Calculated properties

- MnFeCo₂ (space group Imm2, No. 44), (001) plane strained biaxially by +2.4%: DFT (PBEsol) total magnetic moment per atom 2.22 Bohr magnetons per atom
- AgSb₃ (space group Pm-3m, No. 221): DFT (PBE) mean atomic volume 25.5 Å^3/atom
- CdZn₂In₂O₆ (space group R3m, No. 160), (11-20) plane strained biaxially by +1.6%: DFT (PBE) harmonic mean of the directional hole effective masses 0.847 m_e
- Cr₂As (space group P4/nmm, No. 129): PET-OMat-S (machine-learned potential) ΔEf -0.03 eV per atom
- Co₂Ni₂Cu (space group R3m, No. 160), (0001) plane strained biaxially by +1.5%: DFT (PBE) DOS within ~0.2 eV of EF 1.058 states/eV per atom, near-EF spin polarization -68.71 %, highest spin moment of any atom 1.661 μB
- YGaN₂ (space group P3m1, No. 156), (0001) plane strained biaxially by +1.2%: PET-OMat-S (machine-learned potential) energy difference ΔE with respect to the unstrained lattice 1.806 meV/atom, average in-plane stress (σxx + σyy)/2 (tensile > 0) 1.493 GPa
- Sc₃AlN₄ (space group Pm, No. 6): DFT (PBE) ⟨d⟩ from the Sc site to its 4 NNs 2.140 Å
- calcite-type TiBO₃: RPBE+U total magnetic moment per atom 0.20 Bohr magnetons per atom
- Be₄La₂YScO₁₀ (space group P1, No. 1), ε = -3% along [001], all other strain components zero: DFT (PBEsol) energy difference ΔE with respect to the unstrained lattice 6.286 meV/atom, σ_uniaxial (tensile > 0) -6.282 GPa
- rock-salt CsCl (space group Fm-3m), +1% uniaxial strain along [110]: GW (G0W0@PBE) computed minimum direct energy gap 7.593 eV [measured: unstrained CsCl (CsCl type, Pm-3m): band gap = 8.3 eV (mostly low-temperature values)]
- RhGe (space group Pm-3m): DFT (PBE) mean atomic volume 14.6 Å^3/atom [measured: RhGe (Pnma): volume = 15.01 Å³/atom (diffraction)]
- Ge₃Si₃N₈ (space group R-3m, No. 166), (0001) plane strained biaxially by +0.5%: RPBE harmonic mean of the directional hole effective masses 0.815 m_e